With r²SCAN+rVV10, we obtain for AlCrO4F [P4122] a calculated density of 3.17 g cm⁻³, an E_hull (compound itself excluded from the hull) of 14 meV atom⁻¹ and a cohesive energy per atom of 5.33 eV per atom.
With HSE06, we obtain for CrSe [P4/nmm] a calculated smallest valence-to-conduction band separation at the same k-point of 1.64 eV.
Calculations on ScCoNi₃As₄ [#194] with r²SCAN+rVV10 yield a calculated density of 7.07 g cm⁻³, an E_hull (compound itself excluded from the hull) of 306 meV atom⁻¹, a cohesive energy per atom of 4.30 eV per atom and a density of states at the Fermi level of 0.56 per eV per atom.
In the lab, Tm2S3 (R-3c) shows a volume of 24.11 Å³/atom (diffraction). With r2SCAN, we obtain for thulium(III) sulfide [#193] an atomic volume of 27 Å³/atom.
With r2SCAN, we obtain for Li₂B₂Se₅ [#15] a calculated density of 4.27 g cm⁻³, an E_hull (compound itself excluded from the hull) of -8 meV atom⁻¹ and a cohesive energy per atom of 3.74 eV per atom.
Calculations on W₂Re₃C₅ [#187] with r2SCAN yield a net magnetization of 0.0 μB per atom.
Calculations on CrVTe₄ [#31] with r²SCAN+rVV10 yield a net magnetization of 0.8 μB per atom.
With r²SCAN+rVV10, we obtain for CrRuO₅ [#71] a calculated density of 5.07 g cm⁻³, an E_hull (compound itself excluded from the hull) of 169 meV atom⁻¹, a cohesive energy per atom of 4.86 eV per atom and a density of states at the Fermi level of 0.13 per eV per atom.
Calculations on NiSc₃O₆ [#148] with r²SCAN+U yield an E_form of -3.2 eV per atom.
With r2SCAN, we obtain for Ru₃O₈ [#146] a compression modulus of 100 GPa.
With r2SCAN, we obtain for ScGeNbO₆ [#33] a calculated density of 4.50 g cm⁻³, an E_hull (compound itself excluded from the hull) of 68 meV atom⁻¹ and a cohesive energy per atom of 6.27 eV per atom.
Calculations on TiRuGe [#62] with r2SCAN yield a calculated energy gap of 0.0 eV.
Calculations on Er2LuC2 [P3m1] with r2SCAN yield an atomic volume of 19 Å³/atom.
Calculations on WAl₂As₄ [#4] with r²SCAN+rVV10 yield an E_form of -0.3 eV per atom.
Calculations on YZr2Te3 [Pmm2] with r²SCAN+rVV10 yield an atomic volume of 26 Å³/atom.
With r2SCAN, we obtain for CaMnTiN₃ [#62] an atomic volume of 12 Å³/atom.
Calculations on YNi2Al3 [P6/mmm] with r2SCAN yield a calculated density of 5.07 g cm⁻³, an E_hull (compound itself excluded from the hull) of -7 meV atom⁻¹, a cohesive energy per atom of 4.72 eV per atom and a density of states at the Fermi level of 0.36 per eV per atom.
Calculations on titanium monosilicide [#62] (ISPIN = 1) with r2SCAN yield an atomic volume of 15 Å³/atom.
Calculations on BeCN₂ [#62] with AFQMC on cohesion (with the RPA's size correction) yield an auxiliary-field QMC cohesive energy E_coh of 5.69 eV per atom and a ratio of the correlation contribution to the total cohesive energy of 36 %.
Calculations on ThZr2S6 [P31m] with r²SCAN+rVV10 yield an atomic volume of 25 Å³/atom.
With r²SCAN+rVV10, we obtain for CoIr₂S₅ [#11] (ISPIN = 1) an atomic volume of 16 Å³/atom.
With PBEsol+DMFT at 600 K with U = 6.8 eV and a fixed double counting, paramagnetic, we obtain for Co₇H [#166] (u: 6.8, double counting: fixed, kelvin: 600) a paramagnetic DMFT band gap of 0.0 eV, a DMFT mass enhancement of 2.10, a Sommerfeld constant per formula unit calculated within DMFT of 92.3 mJ/(mol K²), a largest PM-state long-lived site magnetic moment along one axis calculated with DMFT of 0.80 μ_B and a maximum instantaneous local moment along a single axis (DMFT) of 1.62 μ_B.
With r2SCAN, we obtain for NbMnSi [#189] a highest magnetic moment on any atom of 2.82 μ_B, a magnetic polarization J of 0.00 T, a magnitude of the spin polarisation P at the Fermi energy of 0.00 % and an E(lowest non-FM order) − E(FM) of -80 meV per magnetic atom.
With r2SCAN, we obtain for Ni₉Ge (111) [#83] an electron work function of 4.5 eV.